tetragonal perovskite SrHfO3, (001)-plane biaxial strain: +2% / r2SCAN / cell parameter a: 5.858 Å / lattice parameter c: 8.216 Å / ρ_calc: 7.400 g/cm3 / mean distance to the closest neighbouring atom: 2.195 Å / shortest Hf–X distance (X in the first shell): 2.054 Å / longest Hf bond length in the first coordination shell: 2.108 Å; vs expt.: unstrained SrHfO3 (perovskite): density = 7.74 g/cm³ (from unit-cell volume)
SrIrCuZn (R3m), -0.5% axial strain in the [1-100] direction / r2SCAN / cell parameter a: 4.307 Å / lattice parameter c: 15.76 Å / ρ_calc: 8.013 g/cm3 / mean distance to the closest neighbouring atom: 2.601 Å / shortest Sr–X distance (X in the first shell): 2.900 Å / longest Sr bond length in the first coordination shell: 3.747 Å
ZrGeO4 (I41/a), -0.75% biaxial strain in the (001) plane / HSE06 / cell parameter a: 4.825 Å / lattice parameter c: 10.62 Å / ρ_calc: 6.118 g/cm3 / mean distance to the closest neighbouring atom: 1.823 Å / shortest O–X distance (X in the first shell): 1.763 Å / longest O bond length in the first coordination shell: 1.763 Å; vs expt.: unstrained ZrGeO4 (I41/a): a = 4.866, c = 10.55 Å (diffraction)
La4AlGa3 (Cm), (001)-plane biaxial strain: -1% / r2SCAN / cell parameter a: 9.162 Å / unit-cell parameter b: 8.451 Å / lattice parameter c: 6.257 Å / ρ_calc: 5.838 g/cm3 / mean distance to the closest neighbouring atom: 2.914 Å / shortest Ga–X distance (X in the first shell): 2.601 Å
ZrTi2SnS8 (P2/m), -0.75% biaxial strain in the (001) plane / r2SCAN+D3(BJ) / cell parameter a: 6.100 Å / unit-cell parameter b: 3.519 Å / lattice parameter c: 11.67 Å / ρ_calc: 3.725 g/cm3 / mean distance to the closest neighbouring atom: 2.484 Å / shortest Zr–X distance (X in the first shell): 2.529 Å
NiSnO3 (R3c) / r2SCAN (remark: not the ground state) / cell parameter a: 5.218 Å / lattice parameter c: 13.97 Å / ρ_calc: 6.818 g/cm3 / mean distance to the closest neighbouring atom: 2.034 Å
BaCa2P2 (P-3m1), +1.5% axial strain in the [11-20] direction / r2SCAN / cell parameter a: 4.767 Å / lattice parameter c: 7.818 Å / ρ_calc: 2.986 g/cm3 / mean distance to the closest neighbouring atom: 2.976 Å / shortest Ba–X distance (X in the first shell): 3.397 Å / longest Ba bond length in the first coordination shell: 3.444 Å
AgAlSe2 (P3m1), +1.5% axial strain in the [1-100] direction / HSE06 / cell parameter a: 3.759 Å / lattice parameter c: 7.127 Å / ρ_calc: 5.632 g/cm3 / mean distance to the closest neighbouring atom: 2.546 Å / shortest Al–X distance (X in the first shell): 2.516 Å / longest Al bond length in the first coordination shell: 2.664 Å; vs expt.: unstrained AgAlSe2 (chalcopyrite, I-42d): density = 5.07 g/cm³ (X-ray)
TiWC (P31m) / r2SCAN / cell parameter a: 5.206 Å / lattice parameter c: 4.790 Å / ρ_calc: 10.80 g/cm3 / mean distance to the closest neighbouring atom: 2.107 Å
V10InGa (C2/m), (100)-plane biaxial strain: -2% / r2SCAN / cell parameter a: 8.840 Å / unit-cell parameter b: 6.071 Å / lattice parameter c: 6.427 Å / ρ_calc: 7.036 g/cm3 / mean distance to the closest neighbouring atom: 2.469 Å / shortest Ga–X distance (X in the first shell): 2.675 Å
orthorhombic GeSe / r2SCAN+rVV10 / cell parameter a: 10.97 Å / unit-cell parameter b: 3.800 Å / lattice parameter c: 4.540 Å / ρ_calc: 5.322 g/cm3 / mean distance to the closest neighbouring atom: 2.558 Å / shortest Se–X distance (X in the first shell): 2.558 Å; vs expt.: a = 10.833, b = 3.836, c = 4.395 Å (orthorhombic alpha-GeSe, single crystal, 250.7 K, Pnma setting, single-crystal XRD, on the paper's own axes), density = 5.6 g/cm³ (orthorhombic, 298 K)
GaAl2BP4 (Pmm2), at 3 GPa / r2SCAN / cell parameter a: 3.633 Å / unit-cell parameter b: 7.336 Å / lattice parameter c: 5.260 Å / ρ_calc: 3.061 g/cm3 / mean distance to the closest neighbouring atom: 2.163 Å / shortest P–X distance (X in the first shell): 1.992 Å
MgBi2O6 (P42/mnm), -0.5% biaxial strain in the (001) plane / r2SCAN / cell parameter a: 4.819 Å / lattice parameter c: 9.796 Å / ρ_calc: 7.859 g/cm3 / mean distance to the closest neighbouring atom: 2.082 Å / shortest O–X distance (X in the first shell): 2.065 Å / longest O bond length in the first coordination shell: 2.113 Å; vs expt.: unstrained MgBi2O6 (trirutile, P42/mnm): a = 4.826, c = 9.719 Å (X-ray diffraction)
In2Al2NP3 (Pmm2), +3% uniaxial strain along [010] / HSE06 / cell parameter a: 3.887 Å / unit-cell parameter b: 7.892 Å / lattice parameter c: 5.250 Å / ρ_calc: 4.027 g/cm3 / mean distance to the closest neighbouring atom: 2.222 Å / shortest P–X distance (X in the first shell): 2.360 Å
Cs4TlBr5 (I4), (001)-plane biaxial strain: +0.5% / r2SCAN / cell parameter a: 11.40 Å / lattice parameter c: 7.243 Å / ρ_calc: 4.008 g/cm3 / mean distance to the closest neighbouring atom: 3.447 Å / shortest Cs–X distance (X in the first shell): 3.598 Å / longest Cs bond length in the first coordination shell: 3.745 Å
Ga2AlPAs2 (Imm2) / r2SCAN / cell parameter a: 3.961 Å / unit-cell parameter b: 3.963 Å / lattice parameter c: 16.78 Å / ρ_calc: 4.377 g/cm3 / mean distance to the closest neighbouring atom: 2.415 Å
Pb5SnS2Te4 (Pm), (100)-plane biaxial strain: -2.4% / r2SCAN / cell parameter a: 7.960 Å / unit-cell parameter b: 4.370 Å / lattice parameter c: 10.87 Å / ρ_calc: 7.595 g/cm3 / mean distance to the closest neighbouring atom: 2.981 Å / shortest Pb–X distance (X in the first shell): 2.875 Å
BeZnGe2N4 (I-4), at 3 GPa / r2SCAN / cell parameter a: 4.329 Å / lattice parameter c: 8.610 Å / ρ_calc: 5.674 g/cm3 / mean distance to the closest neighbouring atom: 1.831 Å / shortest Be–X distance (X in the first shell): 1.789 Å / longest Be bond length in the first coordination shell: 1.789 Å
TiAgB (Cmcm), (100)-plane biaxial strain: -2.4% / r2SCAN / cell parameter a: 3.417 Å / unit-cell parameter b: 14.42 Å / lattice parameter c: 2.986 Å / ρ_calc: 7.518 g/cm3 / mean distance to the closest neighbouring atom: 2.158 Å / shortest B–X distance (X in the first shell): 1.727 Å
WSSe (Cm) / r2SCAN+D3(BJ) / cell parameter a: 12.90 Å / unit-cell parameter b: 3.234 Å / lattice parameter c: 5.586 Å / ρ_calc: 8.461 g/cm3 / mean distance to the closest neighbouring atom: 2.442 Å / average distance between W and its 6 nearest neighbours: 2.466 Å
MgGa4O7 (C2/c), at 1.5 GPa / r2SCAN / cell parameter a: 12.52 Å / unit-cell parameter b: 8.826 Å / lattice parameter c: 5.454 Å / ρ_calc: 4.738 g/cm3 / mean distance to the closest neighbouring atom: 1.839 Å / shortest Ga–X distance (X in the first shell): 1.800 Å
Mg5ZnO6 (P4/mmm), (001)-plane biaxial strain: +1% / r2SCAN / cell parameter a: 3.007 Å / lattice parameter c: 12.54 Å / ρ_calc: 4.141 g/cm3 / mean distance to the closest neighbouring atom: 2.085 Å / shortest Zn–X distance (X in the first shell): 2.120 Å / longest Zn bond length in the first coordination shell: 2.127 Å
B4AlSb3As2 (Imm2) / r2SCAN / cell parameter a: 3.661 Å / unit-cell parameter b: 19.00 Å / lattice parameter c: 5.200 Å / ρ_calc: 5.374 g/cm3 / mean distance to the closest neighbouring atom: 2.203 Å / shortest As–X distance (X in the first shell): 2.094 Å
V5Cr (Cmmm) / r2SCAN / cell parameter a: 4.152 Å / unit-cell parameter b: 12.66 Å / lattice parameter c: 2.943 Å / ρ_calc: 6.583 g/cm3 / mean distance to the closest neighbouring atom: 2.526 Å / average distance between V and its 8 nearest neighbours: 2.567 Å